Simulation summary

In2Al3As5 (C2), Pb substituting for Al (site 1 of 2), 1 in 9
functional: GGA-PBE
lattice parameter a: 13.31 angstrom
length of lattice vector b: 5.963 angstrom
cell length c: 9.414 angstrom
average distance from the dopant site to its 4 nearest neighbors: 2.800 angstrom
atomic volume change ΔΩ/Ω_0: 3.206 %

TiCoNi2Al2(010) surface (Amm2, #38), film thickness 4.1 Å
functional: GGA-PBEsol
work function: 4.72 eV

RuNi, (110) film, about 9 Å thick ({100} on the underlying cubic axes), with W for the outermost Ru
functional: GGA-PBEsol
work function: 4.80 eV

ordered HgS0.5Se0.5(11-20) surface (P3m1, #156), film thickness 4.3 Å
functional: RPBE
calculated energy gap: 1.69 eV

LaSn2(100) surface (Cmmm, #65), film thickness 9.1 Å
functional: GGA-PBEsol
E_surf: 0.86 J m⁻²

ordered Hf0.5Zr0.5O2(110) surface (I41/a, #88), film thickness 5.4 Å
functional: PET-MAD-S 1.6 (machine-learned potential)
E_surf: 1.92 J m⁻²

ordered In0.5Al0.5N (R3m, #160), neutral missing N atom (v_N) (next to 1 Al), relative to the pure elements, supercell of 28 atoms
functional: GGA-PBE
defect formation energy: 1.59 eV

ordered Bi2S1.5Te1.5 (Cm, #8)
functional: RPBE+D3
conduction-band effective mass: 0.27 mₑ

Pd2SiGe (Pmc21), Al substituting for Si, 1 in 8
functional: r²SCAN
density of states N(E) averaged over approximately E_F ± 0.4 eV: 0.246 states/eV per atom

Y2AlSi2(100) surface (Immm, #71), film thickness 6.1 Å
functional: r²SCAN
work function: 3.66 eV

BaBrI, freestanding sheet
functional: GGA-PBEsol
lattice parameter a: 4.976 angstrom
out-of-plane distance between the outermost atoms: 3.294 angstrom

Al2Se3(010) surface (Cc, #9), film thickness 10.0 Å
functional: r²SCAN
CBM depth below vacuum: 3.92 eV

MnCo(110) surface (Pm-3m, #221), film thickness 9.9 Å
functional: GGA-PBEsol
mean nearest-neighbour distance: 2.377 angstrom
separation of the film's two opposite outermost atomic planes: 8.016 angstrom
shortest interatomic distance d_min: 2.310 angstrom

alpha-cristobalite SiO2 (P43212, #96)
functional: non-SCC DFTB (tight binding)
cell volume per atom: 13.5 Å³/atom
measured: volume 14.11 Å³/atom (10 K, diffraction)

Hf3AlN (Cmcm), C substituting for N, 1 in 6
functional: MACE-MPA-0 (machine-learned potential)
energy of substitution: 1.81 eV

ScInAl2O6 (R3, #146)
functional: SevenNet-0+D3(BJ) (machine-learned potential)
shear modulus (VRH average): 90.97 GPa
VRH Young's modulus: 233.5 GPa
Γ-point frequency of the computational cell's topmost phonon branch: 687.0 1/cm
mixing enthalpy with respect to R3c ScAlO3 and R3c InAlO3: 6.989 meV/atom
Voigt-Reuss-Hill Poisson ratio ν_VRH: 0.283
v_L (polycrystal): 7.681 km s⁻¹

WCu5(10-10) surface (P6322, #182), film thickness 7.8 Å
functional: GGA-PBE
E_surf: 1.98 J m⁻²

MoSeTe (P-3m1, #164), freestanding sheet, 1 ML
functional: LDA
remark: doubtful: it includes the strain energy of another functional's geometry
ΔE_f: -0.44 eV/atom

CsBrF4 (C2/m, #12), Se substitutional on Br (Se_Br) (site 2 of 2), 1 out of 4
functional: LAK
remark: doubtful: it includes the strain energy of another functional's geometry
energy of substitution: -1.75 eV

NiFe(110) surface (P4mm, #99), film thickness 7.1 Å
functional: GGA-PBE
density of states N(E) averaged over approximately E_F ± 0.2 eV: 1.048 states/eV per atom
spin polarization near the Fermi level: -66.01 %
maximum site-projected spin moment: 2.965 Bohr magnetons

Cs2GeI6(111) surface (Fm-3m, #225), film thickness 13.1 Å
functional: GGA-PBEsol
calculated energy gap: 0.00 eV

Y2Ni2SiTe(11-20) surface (R3m, #160), film thickness 8.6 Å
functional: LDA
CBM depth below vacuum: 3.32 eV

Si4Ge3C (P-43m), Al substituting for Si, 25% Al
functional: GGA-PBEsol
lattice parameter a: 5.261 angstrom
mean shortest interatomic distance from the doping site: 2.036 angstrom
atomic volume change ΔΩ/Ω_0: 1.411 %

SnSi2O6 (C222, #21)
functional: RPBE
cell volume per atom: 16.7 Å³/atom